First-principles data

Q: What does DFT (PBEsol) give for Ag (Fm$\bar{3}$m)?
A: The avg. Fermi velocity v$_{F}$ is 14.12 10⁵ m/s.

Experimentally, Li2ZrO3 (C2/c) has a static permittivity of 14.1 (powder, microwave dielectric measurement).
Q: What does DFT (PBEsol) give for m-Li$_{2}$ZrO$_{3}$?
A: The static relative permittivity is 27.6.